Calculated properties

AM05 run on 2H-WSe2 (remark: it relaxed far from the starting structure) finished: cell parameter a = 3.266 Å, lattice parameter c = 20.536 Å [experimental value: a = 3.286 Å (2H)]
revPBE run on monazite-type EuPO4 finished: cell parameter a = 6.487 Å, b lattice parameter = 7.086 Å, lattice parameter c = 8.232 Å, β = 125.53 ° [experimental value: b = 6.862 Å (diffraction, on the paper's own axes)]
r²SCAN+rVV10 run on Ba5In4Te4S7 (Imm2) finished: cell parameter a = 4.391 Å, b lattice parameter = 39.104 Å, lattice parameter c = 7.361 Å [experimental value: a = 4.376, b = 39.11, c = 7.345 Å (293 K, diffraction, on the paper's own axes)]
hybrid DFT (HSE06) run on K2Si2O5 (Cc) finished: cell parameter a = 16.686 Å, b lattice parameter = 11.310 Å, lattice parameter c = 10.040 Å, β = 116.66 °
PBE+D3 run on Ni2YB2C (I4/mmm) finished: cell parameter a = 3.511 Å, lattice parameter c = 10.328 Å [experimental value: a = 3.52 Å (approximate)]
revPBE run on SrNa2GeS4 (R3c) finished: cell parameter a = 24.293 Å, lattice parameter c = 7.103 Å [experimental value: a = 23.543, c = 6.946 Å (296 K, diffraction)]
DFT (r2SCAN) run on half-Heusler NiMnSb (F-43m) finished: cell parameter a = 5.890 Å [experimental value: a = 5.93 Å (single crystal)]
DFT (PBE) run on Cr3Si-type AlMo3 finished: cell parameter a = 4.966 Å [experimental value: a = 4.95 Å (A15)]
r²SCANh run on C15 Cr2Nb (Fd-3m) finished: cell parameter a = 6.890 Å [experimental value: a = 6.974 Å (diffraction)]
r²SCANh run on In3La (Pm-3m) finished: cell parameter a = 4.760 Å [experimental value: a = 4.739 Å]
r²SCAN0 run on NiTa2O6 (P42/mnm) finished: cell parameter a = 4.701 Å, lattice parameter c = 9.088 Å [experimental value: a = 4.716, c = 9.116 Å (50 K, neutron powder diffraction)]
r²SCAN0 run on InSmBa2Se5 (Cmc2_1) finished: cell parameter a = 4.307 Å, b lattice parameter = 19.086 Å, lattice parameter c = 13.433 Å [experimental value: a = 4.287, b = 18.805, c = 13.25 Å (153 K, diffraction, on the paper's own axes)]